Simulation summary

When BPSe$_4$ in #82 is calculated with DFT-LDA, the bulk modulus is 35 GPa.
We ran DFT (PBEsol) on AlScN$_2$ in #166 ([0001]–[11-20] shear strain: +1.12%) and found that its bulk modulus is 233 GPa.
We ran PET-OMAD-S (machine-learned potential) on B1 TiC and found that its bulk modulus is 277 GPa. In the lab, it shows a bulk modulus of 242 GPa (rock-salt).
When fcc Ti is calculated with DFT (PBE), the bulk modulus is 108 GPa. Experiment gives Ti (P63/mmc) a bulk modulus of 106.4 GPa (polycrystal, 293 K, resonant ultrasound spectroscopy).
We ran DFT-LDA on Y4As3P in Pm-3m and found that its bulk modulus is 90 GPa.
We ran DFT (PBE) on Mo$_2$TiB$_6$ in #166 and found that its bulk modulus is 281 GPa.
We ran DFT (PBEsol) on CdBeSSe in #156 (biaxially strained by -2.25% in the (0001) plane) and found that its bulk modulus is 70 GPa.
We ran PET-OMAD-S (machine-learned potential) on NbAs in I41md and found that its bulk modulus is 155 GPa. In the lab, NbAs (I41md) shows a bulk modulus of 179.6 GPa (tetragonal, powder, 300 K, high-pressure XRD).
We ran PET-OMAD-S (machine-learned potential) on anatase HfO$_2$ in #141 and found that its bulk modulus is 190 GPa. In the lab, HfO2 (PbCl2 type, Pnma) shows a bulk modulus of 340 GPa.
We ran SevenNet-0 (machine-learned potential) on chalcopyrite InGaAs$_2$ and found that its bulk modulus is 48 GPa.
When NbTi$_2$CN$_2$ in #139 is calculated with r2SCAN meta-GGA, the bulk modulus is 298 GPa.
When Y4P3S in Pm-3m is calculated with DFT (PBEsol), the bulk modulus is 96 GPa.